Computed values

When orthorhombic Y2Al2SiGe (Amm2) (1 + 1 superlattice) is calculated with PET-OMAD-S (machine-learned potential), the bulk modulus is 86 GPa. We ran PET-OMat-S (machine-learned potential) on TiGaAl2As4 (P-4m2) and found that its bulk modulus is 62 GPa. We ran SevenNet-0 (machine-learned potential) on monoclinic HfZrSn2O8 (P21) (2 + 2 superlattice) and found that its bulk modulus is 179 GPa. We ran SevenNet-l3i5+D3(BJ) (machine-learned potential) on HfZrSn2S6Se2 (P3m1) (1 + 1 superlattice) and found that its bulk modulus is 36 GPa. We ran MACE-MPA-0 (machine-learned potential) on orthorhombic Cd2SeSO8 (Amm2) (1 + 1 superlattice) and found that its bulk modulus is 51 GPa. When hexagonal tungsten(IV) sulfide (P63/mmc) is calculated with GFN1-xTB (tight binding), the bulk modulus is 63 GPa. Experimentally, it has a bulk modulus of 61 GPa. We ran PET-OMAD-S (machine-learned potential) on InGaPAs (P-4m2) (2 + 2 superlattice) and found that its bulk modulus is 64 GPa. We ran SevenNet-l3i5 (machine-learned potential) on rock-salt ScN (Fm-3m) and found that its bulk modulus is 198 GPa. Measurements on it find a bulk modulus of 221 GPa (powder, synchrotron XRD in a diamond anvil cell to 53.9 GPa). When trigonal YScIn2Al2N6 (P3m1) (1 + 1 superlattice) is calculated with SevenNet-0 (machine-learned potential), the bulk modulus is 182 GPa. When rhombohedral CdHgSTe (R3m) is calculated with PET-MAD-S 1.6 (machine-learned potential), the bulk modulus is 46 GPa. We ran PET-MAD-S 1.6 (machine-learned potential) on ZrMoN2 (P-6m2) and found that its bulk modulus is 224 GPa. When tetragonal Mg4SiGe (P4/nmm) (2 + 2 superlattice) is calculated with PET-MAD-S 1.6 (machine-learned potential), the bulk modulus is 58 GPa. We ran PET-OMAD-S (machine-learned potential) on Al2AsP (Pmmm) (3 + 3 superlattice) and found that its bulk modulus is 94 GPa. We ran EAM (force field) on Fe2Co2PdPtNi2 (R3m) (1 + 1 superlattice) and found that its bulk modulus is 163 GPa. We ran PET-OMAD-S (machine-learned potential) on cubic MoWO6 (Fm-3m) (1 + 1 superlattice) and found that its bulk modulus is 224 GPa. We ran PET-MAD-S 1.6+D3(BJ) (machine-learned potential) on monoclinic SbAsSSeI2 (P21) (2 + 2 superlattice) and found that its bulk modulus is 16 GPa.